Computed values

Compound, Symmetry, Case, Functional, Result, experimental value
Fe5B2Si, I4/mcm, -0.75% uniaxial deformation along [001], DFT-PBE, magnetization M 1.1 μB/atom, "Fe5B2Si (I4/mcm): net moment = 1.13 μB/atom (at 5 K, from the magnetisation in 5 T, on a polycrystal)"
barium iron telluride (Ba2FeTe3), P-6, -, DFT (r2SCAN), largest atomic spin magnetic moment 3.374 μB, -